rutile tin(IV) oxide in P4_2/mnm, +3% isotropic strain within the (100) plane by rigid-ion Morse (force field) => atomic volume 12.3 Å^3/atom; vs measured: unstrained SnO2 (P42/mnm): volume = 11.92 Å³/atom (diffraction)
β-tungstia in Pbcn, 12 GPa by hybrid DFT (HSE06) => atomic volume 11.8 Å^3/atom; vs measured: WO3 (P21/c) at ambient pressure: volume = 13.24 Å³/atom (diffraction)
Sc2CdCs4Cl12 in R-3m by DFT-PBEsol => atomic volume 28.9 Å^3/atom
WNiP2 in P6_3/mmc by HSE12s => atomic volume 13.2 Å^3/atom
Cs2GeF6 in Fm-3m by PET-MAD-S 1.6+D3(BJ) (machine-learned potential) => atomic volume 19.7 Å^3/atom; vs measured: volume = 20.18 Å³/atom (diffraction)
W5V7 in Cmmm by DFT-PBEsol => atomic volume 14.1 Å^3/atom
AlNiCo2 in Fm-3m, ε_[111] = +1.6%, uniaxial by BEEF-vdW => atomic volume 11.6 Å^3/atom
W2B3 in Imm2, -0.5% biaxial strain in the (100) plane by DFT (r2SCAN) => atomic volume 9.7 Å^3/atom
Mo2As3 in C2/m by DFT (r2SCAN) => atomic volume 17.4 Å^3/atom
Ni8AuPtV2 in P-4m2 by DFT-PBEsol => atomic volume 11.6 Å^3/atom
HfCs2ClBr5 in I4mm by PET-MAD-S 1.6 (machine-learned potential) => atomic volume 35.5 Å^3/atom
InZnScY in P4_2/mmc by DFT (r2SCAN) => atomic volume 22.7 Å^3/atom
zinc tin antimonide in I-42d, -2% isotropic strain within the (110) plane by MACE-MPA-0 (machine-learned potential) => atomic volume 31.5 Å^3/atom
LiAg2SbCl6 in R3 by SCAN => atomic volume 23.6 Å^3/atom
SrB2O3F2 in P31m by DFT (r2SCAN) => atomic volume 9.9 Å^3/atom
Sc2TlRbSe4 in P-6m2 by HSEsol => atomic volume 25.9 Å^3/atom